| Crystal | Space group | Case | Functional | Remark | Result | expt. |
|---|---|---|---|---|---|---|
| AgSn | R3̄m | - | PET-OMat-S (machine-learned potential) | - | mean atomic volume 22.8 Å3/atom | - |
| SiGeS4 | Pbcm | 2 + 2 superlattice | r²SCAN+D3(BJ) | - | effective mass of electrons 0.88 mₑ | - |
| NbSSe | - | freestanding sheet, bilayer, parallel stacking, Se over Nb | PBE+D3(BJ) | - | a-axis length 3.364 Å; average distance from each atom to its closest neighbor 2.509 Å; height difference Δz between the highest and lowest atoms 9.364 Å; distance between the centres of the two layers 6.116 Å | - |
| S₂Sn | - | freestanding sheet, bilayer, 0° twist, S over deeper-lying S | DFT (LDA) | - | ionization potential 6.90 eV | - |
| CHfNZr | P6̄m2 | superlattice, 2/2 stacking | DFT-PBE | - | formation energy -1.23 eV/atom | - |
| Cd₂SSe | P3m1 | - | DFT-PBE | doubtful: it includes the strain energy of another functional's geometry | formation energy -0.61 eV/atom | - |
| InGaSe2 | Pmn21 | - | DFT (r2SCAN) | doubtful: it includes the strain energy of another functional's geometry | formation energy -0.58 eV/atom | - |
| Pt₄S₃Se₄Te | P3m1 | - | vdW-DF | doubtful: it includes the strain energy of another functional's geometry | formation energy 0.11 eV/atom | - |
| AlNbRu₂ | P4/mmm | - | revPBE | doubtful: it includes the strain energy of another functional's geometry | formation energy -0.57 eV/atom | - |
| TiCrN2 | P4/mmm | - | PET-OMat-S (machine-learned potential) | - | mean atomic volume 9.2 Å3/atom | - |
| MoS₂Se₂W | P3m1 | - | HSE06@PBE | - | calculated energy gap 1.28 eV | MoS2Se2W (alloy, P63/mmc): optical gap 1.74 eV (nanostructure, UV-Vis absorbance) |
| CaCl₄Pb | R3̄m | superlattice, 1/1 stacking | DFT-PBE | doubtful | hole effective mass mh* harmonically averaged over directions 0.972 mₑ | - |